r2SCAN+rVV10 run on Hf8SiC3 (No. 166) finished: density of states within about 0.4 eV of the Fermi level = 0.452 states/eV per atom
r²SCAN run on Sr2LaTaO6 (R-3), on the lattice of Ca2LaTaO6 (remark: doubtful) finished: hole mass (harmonic mean over directions) = 2.459 m_e
vdW-DF run on niobium(V) fluoride (NbF5) (No. 85), at 3 GPa finished: computed smallest direct gap = 4.604 eV
OFR2 run on AuCeOS (No. 67), +3.6% [010]/[001] shear strain (remark: doubtful: the cells may be in different spin or electronic states, so their differences needn't come from the stated change) finished: magnetic moment = 0.24 μB per atom
GLLB-SC run on Ta3N5 (Cmcm), +3% uniaxial strain along [001] finished: hole mass (harmonic mean over directions) = 0.649 m_e
r2SCAN+rVV10 run on CoCa2O2Cl2 (No. 139) finished: formation energy = -2.47 eV per atom
PBEsol run on Al4SbAs3 (No. 38) finished: longitudinal speed of sound in a polycrystal = 5.435 km/s, transverse speed of sound in a polycrystal = 3.051 km/s, elastic Debye temperature = 348.2 K
PBEsol+SOC run on MoCe2O6 (No. 121) finished: density of states within about 0.2 eV of the Fermi level = 1.589 states/eV per atom, largest spin moment on one atom = 0.716 μB, largest orbital moment on one atom, in size = 0.821 μB
MACE-MPA-0+D3(BJ) (machine-learned potential) run on Bi4Pt4Zr2Hf (No. 39) finished: volume = 24.4 Å³ per atom
HSE06 run on Ac2HfN2S2 (I4/mmm), +3% uniaxial strain along [001] finished: lattice constant a = 4.282 Å, lattice constant c = 15.58 Å, density = 8.428 g/cm³, mean distance to the nearest neighbour = 2.485 Å, shortest distance from S to its first shell of neighbours = 2.664 Å, longest distance from S to its first shell of neighbours = 2.664 Å
LDA run on D019 SnV3, (0001)-plane biaxial strain: -1.5% finished: density of states within about 0.2 eV of the Fermi level = 1.445 states/eV per atom, energy relative to the unstrained cell = 6.559 meV/atom, mean in-plane stress, positive in tension = -4.804 GPa
LAK run on Zn2LaSrSi2 (No. 164), (0001)-plane biaxial strain: +0.75% finished: density of states within about 0.2 eV of the Fermi level = 0.360 states/eV per atom
OFR2 run on CaCrRh2 (P4/mmm), at 9 GPa finished: magnetic moment = 0.55 μB per atom
r2SCAN+D3(BJ) run on C6Cl2N2S4 (No. 14), at 6 GPa finished: volume = 13.6 Å³ per atom; vs observed: C6Cl2N2S4 (P21/c) at ambient pressure: volume = 16.90 Å³/atom (293 K, diffraction)
LAK run on tin(II) oxide (SnO) (No. 29) finished: onset of strong absorption (10 per μm) = 3.027 eV, reflectance at 589 nm = 21.93 %, refractive index at 589 nm = 2.762, extinction coefficient at 589 nm = 0.000, refractive index at 193 nm = 1.522, extinction coefficient at 193 nm = 1.210; vs observed: SnO (P4/nmm): refractive index = 2.78 (at 589 nm)
r2SCANh run on tetragonal InTe (I4/mcm), -2.4% biaxial strain in the (100) plane finished: energy relative to the unstrained cell = 6.456 meV/atom, mean in-plane stress, positive in tension = -1.331 GPa